Computed values

With r²SCAN, we obtain for ZnPo (space group F-43m) an electron density-of-states effective mass of 0.01 m0, a density of states effective mass of holes m_dh of 1.44 m0, a closest approach in energy of the next band to the lowest conduction band in the vicinity of the CBM of 4.36 eV, a m*_e along the lightest axis of 0.02 m0, a heaviest principal electron mass of 0.02 m0 and an energy separation between the CBM and the opposite-spin conduction band edge of 0.00 eV.
With r²SCAN, we obtain for Ti4MnRu3 (space group P4/mmm) (remark: the magnetic order is undecided) a net magnetic moment μ of 0.1 μB per atom.
Calculations on MnCo2Al4 (space group R-3m) with r²SCAN, for the best-conducting or the mean polarisation (remark: above a zero of ε1 at 1.63 eV that is too damped to count) yield a lowest plasmon resonance energy (max-conductivity or avg. polarization) of 18.07 eV.
Calculations on HgO (space group P63mc) with HSE yield a calculated band-gap energy of 0.0 eV. Experiment gives HgO (Pnma) a band gap of 2.19 eV (powder, photoconductivity).